DFT results

[r²SCAN] IrIn4I [P4/nbm]: volume = 30 Å³ per atom
[GGA-PBE] PbI2 (lead iodide) [P42/nmc]: magnetic moment = 0.0 μB per atom
[r²SCAN] GaFe2Mn3 [I41md]: magnetic moment = 0.0 μB per atom
[HSE] Ni(OH)2 [P-3m1]: calculated band gap = 4.5 eV; vs measured: band gap 3.5 eV (powder, UV-Vis diffuse reflectance edge)
[DD-r2SCANH with spin-orbit coupling] SnPbF6 [R-3]: excess of the least direct gap over the band gap by DD-r2SCANH = 0.42 eV
[r2SCAN+U] γ-iron oxyhydroxide [Cmcm]: density = 4.20 g/cm³, energy above competing phases = 61 meV/atom; vs measured: density 4.09 g/cm³ (lepidocrocite, specific gravity)
[r²SCAN] CoWP [Pnma]: shear modulus = 128 GPa, Young's modulus = 335 GPa
[r2SCAN+rVV10] ZnSr3S4 [R3m]: density = 3.68 g/cm³, energy above competing phases = 135 meV/atom, cohesive energy = 4.45 eV/atom
[r2SCAN+U] Mn2O3(OH) [Pmc21]: largest altermagnetic splitting = 0.05 eV, mean altermagnetic splitting = 0.010 eV, lead of the best altermagnetic order over the best other = 0.0 meV per magnetic atom
[r²SCAN] SrBaBr2F2 [P4mm]: density = 4.93 g/cm³, cohesive energy = 4.78 eV/atom
[r2SCAN+rVV10] PdK2Se2 [Immm]: density = 4.30 g/cm³, energy above competing phases = -63 meV/atom, cohesive energy = 3.39 eV/atom
[HSE] Sn2CsI5 [Cmmm]: calculated band gap = 1.1 eV
[r²SCAN] FeSc2Si2 [C2/m], without spin polarization: density = 4.17 g/cm³, cohesive energy = 5.11 eV/atom, states at Fermi level = 0.609 per eV per atom
[HSE] ThCO6Te [P21/c]: calculated least direct gap = 5.42 eV, calculated band gap with spin-orbit coupling = 5.34 eV
[LDA against the same structure] FeSi-type rhodium silicide, compare: structure: energy in LDA above the lower structure in its try's report = 10 meV per atom
[r²SCAN] kalsilite (KAlSiO4) [P63]: shear modulus = 32 GPa, Young's modulus = 83 GPa
[r²SCAN] Be2Ni2Lu [I4/mmm], without spin polarization: bulk modulus = 124 GPa
[r2SCAN+rVV10] AgCs2Cl3 [Pnma]: volume = 34 Å³ per atom; vs measured: volume 34.51 Å³/atom (diffraction)
[HSE06+D3] PtPbS [P213]: calculated least direct gap = 0.82 eV, density = 12.43 g/cm³, energy above competing phases = 22 meV/atom
[r²SCAN] NaSbTe2 [P63mc]: electronic permittivity by r2SCAN = 14.19
[r2SCAN+rVV10] CsSnS3 [P-1]: formation energy = -0.9 eV per atom
[GGA-PBE] Zr2PuSi2Sb2 [I4/mmm]: formation energy = -0.6 eV per atom
[r2SCAN+rVV10] Ra2CsBr5 [I4/mcm]: formation energy = -2.4 eV per atom
[GGA-PBE] BiBaO2I [Cmcm]: magnetic moment = 0.0 μB per atom
[GGA-PBE] Pd2HgLi2O4 [C2/m]: density = 6.83 g/cm³, energy above competing phases = 66 meV/atom, cohesive energy = 3.49 eV/atom
[r2SCAN+rVV10] VMnNi2Sb2 [P21/m]: formation energy = -0.2 eV per atom
[r²SCAN] VCdCuO4 [Cmcm]: bulk modulus = 116 GPa
[r²SCAN] MnFeO2(OH)2 [Fdd2]: magnetic moment = 0.1 μB per atom
[r2SCAN+rVV10] B4SeS3 [R3m]: magnetic moment = 0.0 μB per atom
[r2SCAN+U] TiUCoO6 [P312]: largest atomic moment = 2.58 μB, magnetisation = 0.00 T, lead of parallel spins over the best other order = -1 meV per magnetic atom
[DD-r2SCANH with spin-orbit coupling] Bi2RbIF6 [C2]: calculated band gap = 3.7 eV
[r²SCAN] LiCN [P63mc]: static dielectric constant = 4